- chalcopyrite AlAgTe₂: PBEsol elastic stiffness coefficient c33 62.74 GPa, elastic stiffness coefficient c44 23.70 GPa, Poisson's ratio (Voigt–Reuss–Hill average) 0.343, longitudinal sound speed in the polycrystalline material 3.686 km/s, S-wave velocity of the polycrystalline material 1.800 km/s, Debye temperature (elastic) 194.0 K
- B1 LiCl: PBEsol mean atomic volume 16.2 A^3/atom [observed: volume = 17.00 Å³/atom (diffraction)]
- antifluorite K₂S, at a pressure of 6 GPa: PET-MAD-S 1.6 (machine-learned potential) mean atomic volume 27.7 A^3/atom [observed: K2S (Fm-3m) at ambient pressure: volume = 33.65 Å³/atom (diffraction)]
- tetragonal TaGe₃ (I4/mmm): PBEsol density ρ 9.869 g/cm^3, mean nearest-neighbour distance 2.721 Å, lattice parameter a 3.849 Å, c-axis lattice parameter 9.062 Å, average of the 12 shortest interatomic distances from the Ge site 2.889 Å
- rock-salt SrO, +0.5% (111) biaxial strain: PBEsol+D3 mean atomic volume 16.7 A^3/atom [observed: unstrained SrO (Fm-3m): volume = 14.99 Å³/atom (diffraction)]
- B2 AlRh (Pm3̄m): r2SCAN mean atomic volume 13.2 A^3/atom
- cubic Li₃Sb (Fm3̄m), ε_[110] = -0.8%, uniaxial: PBE calculated band gap 0.69 eV [observed: unstrained Li3Sb (β, Fm-3m): band gap = 1.25 eV]
- hexagonal WC: PET-OMat-S (machine-learned potential) min. optical phonon freq. at Γ (imag. as negative) 565.9 cm-1
- trigonal AlYN₂ (P3m1), +2% biaxial strain parallel to (0001), zero out-of-plane strain: LDA harmonic mean of the directional hole effective masses 2.842 m_e, elastic strain energy 9.713 meV atom⁻¹, average in-plane stress (tensile positive) 5.676 GPa
- Zr3WN4 (Pm-3m): PBEsol bulk modulus 295 GPa
- cubic ZnO (F4̄3m), ε_[111] = -3%, uniaxial: PBEsol+D3(BJ) mean atomic volume 11.5 A^3/atom [observed: unstrained ZnO (P63mc): volume = 11.90 Å³/atom (293 K, diffraction)]
- tetragonal ordered LiIn₀.₅Ga₀.₅Te₂ (I4̄): PET-OMAD-S (machine-learned potential) bulk modulus 27 GPa
- CsCl-type AlRu: PBEsol lattice parameter a 2.976 Å, density ρ 8.068 g/cm^3, mean nearest-neighbour distance 2.577 Å [observed: a = 2.992 Å (quoted from Fleischer et al.), density = 7.95 g/cm³ (B2)]
- GaP, -1.2% (001) biaxial strain: GW (G₀W₀@PBE) calculated smallest valence-to-conduction band gap at the same k-point 2.853 eV [observed: unstrained GaP (zincblende, F-43m): smallest direct gap = 2.8 eV (0 K)]
- wurtzite MgTe: PBEsol calculated band gap 2.39 eV [observed: band gap = 3.49 eV (β, wurtzite, direct)]
- InN, ε_[112̄0] = +1.2%, uniaxial: PBEsol on HSE06 bands + spin-orbit coupling electron mobility averaged over all directions at room temperature 4811 cm2/V·s, electron mobility along the stress direction at room temperature 4921 cm2/V·s, electron mobility μ_e at room temperature averaged over directions normal to the stress axis 4755 cm2/V·s, μ_p at room temperature (isotropic average) 66.87 cm2/V·s, average hole mobility perpendicular to the stress at room temperature 76.98 cm2/V·s [observed: InN (wurtzite, P63mc): electron mobility = 3200 cm²/(V s) (298 K, low doping); unstrained InN (wurtzite, P63mc): hole mobility = 30 cm²/(V s) (300 K)]